Computed values

HSE06 run on Mg2SiO4 (Fd-3m) finished: calculated band-gap energy = 7.02 eV [experiment: Mg2SiO4 (Pnma): optical gap 8.4 eV (optical absorption and reflectivity)]
PBEsol run on tetragonal BeZnGe₂Bi₄ (I-4) finished: lowest optical phonon frequency at Γ (imaginary shown as negative) = 35.65 cm⁻¹
AM05 run on tetragonal lead bismuth oxyiodide (I4mm) finished: calculated minimum direct band gap = 2.187 eV
PET-OMat-S (machine-learned potential) run on tetragonal MgCaTe₂ (P4/mmm) finished: elastic tensor component C44 = 20.40 GPa, νH = 0.246, polycrystalline longitudinal sound velocity = 4.126 km/s, transverse wave speed cT in a polycrystalline solid = 2.394 km/s, ΘD (elastic) = 254.6 K
rMS-RPBEl run on tetragonal VTl₂F₄ (I4/mmm) finished: net magnetic moment μ = 0.43 Bohr magnetons per atom
PET-OMat-S (machine-learned potential) run on Cu3BiS2Te2 (Cmm2) (remark: without LO-TO splitting) finished: maximum zone-center phonon frequency (no LO-TO splitting) = 313 cm⁻¹
MACE-MPA-0 (machine-learned potential) run on trigonal CoAuCu (P3m1), biaxially strained by +2% in the (11-20) plane finished: energy relative to the unstrained structure = 7.453 meV atom⁻¹, mean in-plane stress σ∥ (positive = tensile) = 4.187 GPa
rVV10 run on bismuthinite (bismuth sulfide), under uniaxial strain of -0.8% in the [001] direction (remark: without LO-TO splitting) finished: maximum zone-center phonon frequency (no LO-TO splitting) = 279 cm⁻¹
r2SCAN run on BaRu2AsP (I4mm) finished: ρλ along the c-axis = 37.14 10⁻¹⁶ Ω m²
PBEsol run on monoclinic KInSiGeO₆ (C2) finished: mean atomic volume = 12.9 Å³/atom
HISS+SOC run on monoclinic GaAl₄P₂N₃ (C2) finished: calculated band-gap energy = 2.68 eV
PBEsol run on rhombohedral Zn₂Ga₃InO₈ (R-3m) (remark: without LO-TO splitting) finished: maximum zone-center phonon frequency (no LO-TO splitting) = 650 cm⁻¹